First-principles data

Task: estimate the GGA-PBEsol result for tetragonal Sr2TeSe2 in I4/mmm, #139.
Answer: CBM effective mass 0.30 m_e

Task: estimate the GGA-PBEsol result for Ca2Ta2O7 in Fd-3m.
Answer: orientationally averaged effective hole mass (harmonic average) 1.563 m_e

Task: estimate the GGA-PBEsol result for HfAg8 in I4/mmm.
Answer: atomic volume 17.1 A^3/atom

Q: What does rev-vdW-DF2 give for trippkeite (copper(II) metaarsenite) (-1.5% biaxial strain parallel to (110)) (remark: doubtful)?
A: The orientationally averaged effective hole mass (harmonic average) is 3.074 m_e.

Task: estimate the PBEsol+DMFT result for Ni3In in P63/mmc.
Answer: largest screened d-shell local moment in the paramagnetic phase 0.181 Bohr magnetons, max. d-shell μ_inst 1.003 Bohr magnetons and quasiparticle mass enhancement 1.868

Q: What does PBEsol+D3(BJ) give for KAlSe2 in I4/mcm (-2.4% biaxial strain in the (001) plane)?
A: The theoretical E_g (direct) is 3.068 eV.

Q: What does PBEsol+DMFT give for Mn2FeSi in P4/mmm?
A: The theoretical energy band gap is 0.00 eV.

Q: What does GGA-PBEsol give for tetragonal strontium lanthanum aluminate in I4mm, #107?
A: The wavenumber of the lowest-lying optical phonon at the Brillouin zone centre (negative if imaginary) is 119.1 cm^-1, the average high-frequency dielectric constant is 4.367, the zero-frequency electronic refractive index (directional average) is 2.090 and the birefringence n_∥ − n_⊥ relative to the optic axis is 0.023.
As measured, SrLaAlO4 (alloy, I4/mmm) has a refractive index of 1.9754 (in the basal plane, ellipsometry at 488 nm). As measured, SrLaAlO4 (tetragonal, I4/mmm) has an electronic permittivity of 4.2 (along a, infrared reflectance).

Task: estimate the MS2 result for rhombohedral Nb6W in R-3, #148.
Answer: D(E) averaged from about 0.2 eV below to about 0.2 eV above E_F 1.218 states/eV per atom

Q: What does GGA-PBEsol give for CaCoCuSi2 in I-4m2?
A: The wavenumber of the lowest-lying optical phonon at the Brillouin zone centre (negative if imaginary) is 143.4 cm^-1.

Task: estimate the r²SCAN+rVV10 result for trigonal WHfS2Se2 in P3m1, #156.
Answer: atomic volume 21.7 A^3/atom

Task: estimate the r²SCAN result for orthorhombic K2HgSnS2Te2 in Fmm2, #42.
Answer: atomic volume 37.6 A^3/atom